DFT results

When claudetite II (arsenic(III) oxide) is calculated with r2SCAN+rVV10, the atomic volume is 16.0 Å³ per atom. Experiment gives it a volume of 16.56 Å³/atom (diffraction).
When AlZnSbTe (R3m) is calculated with Boltzmann equation in the hybrid HSE06, the coherence (tunnelling) conductivity normalised to total κL at room temperature (HSE06 + BTE) is 0.27 %, the κph anisotropy ratio (max/min, 300 K, HSE06-BTE) is 1.13, the LTC in the most thermally resistive direction at room temperature from the phonon Boltzmann equation at the HSE06 level is 14.22 W/m-K, the mean ratio of phonon linewidth to phonon frequency at room temperature from the Boltzmann equation with HSE06 force constants is 0.63 % and the average lattice thermal conductivity at room temperature (HSE06) is 15.41 W/m-K.
We ran PBEsol on Cd2Na (P6/mmm) and found that its calculated band gap Eg is 0.00 eV.
We ran AMSET without the carriers' screening of phonons (r2SCAN's bands fitted to HSE06's, with spin-orbit coupling) on CdBeSe2 (Pna21) and found that its Fröhlich scattering fraction for holes in the impurity-free crystal at room temperature is 97 %, its thermoelectric power factor (PF) anisotropy ratio, best/worst axis, with hole doping optimized for the best axis (AMSET, T = 300 K) is 1.0, its maximum p-type power factor along the best axis at room temperature from AMSET is 4.3 μW/(cm K²), its AMSET electrical conductivity at room temperature for a hole concentration of 10¹⁹ cm⁻³ is 32 S/cm and its AMSET-calculated mobility at room temperature for a hole concentration of 10¹⁹ cm⁻³ is 20 cm²/(V s).
When MnCo5Ga2 (I4/mmm) is calculated with r2SCAN, the hyperbolic window width ΔE is 0.00 eV, the C*ab is 7, the CIELAB L* is 79, the a* value is 0.00, the CIELAB b* is 7 and the lowest plasma energy ħω_p over all polarisations is 5.05 eV.
When CuSbTe (Pmn2_1) is calculated with the Boltzmann equation for a metal (r2SCAN, scaled by Ziman's formula, with PBEsol's spin-orbit correction), the phonon-limited resistivity at 77 K from the Ziman formula (r2SCAN, including any spin-orbit correction) is 7.94 micro-ohm cm.
When Li2RbP (Pmmn) is calculated with HSE06, the calculated band gap Eg is 1.56 eV.
We ran r2SCAN+rVV10 on MnZrSi (Pnma) and found that its shear modulus G is 101 GPa and its Young modulus is 242 GPa.